Calculated properties

Formula & Space group & Case & measured & Method & Remark & Result \\
\hline
Sn & Fm-3m & (110) surface, 8.4 Å film & Sn (I41/amd): mean surface energy = 0.69 J/m² & LDA & - & surface energy γ 0.54 J m-2 \\
rock-salt TiN & Fm-3m & - & - & LDA & - & DOS within ~0.4 eV of E$_{F}$ 0.428 states/eV per atom \\
AgReO4 & I41/a & (001) surface, 14.5 Å film & - & BLYP & - & ionization potential 7.32 eV \\
Ag (metallic silver) & Fm$\bar{3}$m & - & volume = 17.05 Å³/atom (293 K, diffraction) & PBE & - & volume 17.8 Å³/atom \\
Li$_{2}$Te (dilithium telluride) & - & (111) surface slab, thickness ≈ 11 Å, Cu substituted for the outermost Li & - & PW91+U & - & theoretical bandgap energy 1.59 eV \\
1T-titanium(IV) selenide & - & neutral interstitial Li atom, 27-atom supercell & - & LDA & - & DOS within ~0.4 eV of E$_{F}$ 0.361 states/eV per atom \\
Ti$_{2}$AlC MAX phase & - & - & - & LDA & - & DOS within ~0.4 eV of E$_{F}$ 0.393 states/eV per atom \\
tungsten molybdenum nitride WMoN$_{2}$ & P6$_{3}$/mmc & (11$\bar{2}$0) slab, 5.6 Å thick film & - & PBE & doubtful: it includes the strain energy of another functional's geometry & surface energy γ 2.32 J m-2 \\
KRb3S4Se & #160 & - & - & PBE & - & theoretical bandgap energy 1.46 eV \\
In2GaAsSb2 & Imm2 & (010) surface, 13.3 Å film & - & HSE06+D3(BJ) & - & ionization potential 4.83 eV \\
GeSi$_{5}$ & P$\bar{1}$ & neutral Si vacancy (site 5 of 5), 24-atom supercell & - & PBE & doubtful: the cell, or its vacuum, may be too small for this result & average outward displacement of the defect's nearest neighbors 0.202 Å; max. displacement of host atoms 0.835 Å \\
Hf3TiC2N2 & P4mm & neutral C vacancy (next to 5 Hf and 1 Ti), 32-atom cell, from the pure elements & - & r2SCAN+SOC & doubtful: it includes the strain energy of another functional's geometry & defect formation energy 2.25 eV \\